1. RbYS2 (space group R-3m): r²SCAN+rVV10 modulus of rigidity 30 GPa, Young's modulus of elasticity 75 GPa
2. Cd3SiO5 (space group P4/nmm): DFT (r2SCAN) modulus of rigidity 45 GPa, Young's modulus of elasticity 121 GPa
3. beta-sodium metavanadate: DFT (r2SCAN) cell volume per atom 13.7 A^3/atom; vs experimental value: volume 13.85 Å³/atom (diffraction)
4. TaPd₂Cu intermetallic (space group I4/mmm), neutral Cu-site vacancy, μ_Cu at the Cu-rich limit: DFT (r2SCAN) formation energy E_f 1.00 eV
5. strontium orthogermanate (space group I4/mmm), Cl interstitial: r²SCAN, against HSE06's band edges donor transition level below the conduction band minimum 2.75 eV
6. Ge1 Si7 (space group I4̄2m): hybrid DFT (HSE06) enthalpy of formation 0.01 eV per atom
7. K2FeGeSi2O9 (space group P-1): r²SCAN+U bulk modulus 91 GPa
8. PbHfO3 (space group Pbam), compare: mixture: RPBE volume calculated with the RPBE functional 14.90 A^3/atom, RPBE formation energy -2.353 eV per atom; vs experimental value: volume 13.97 Å³/atom (diffraction)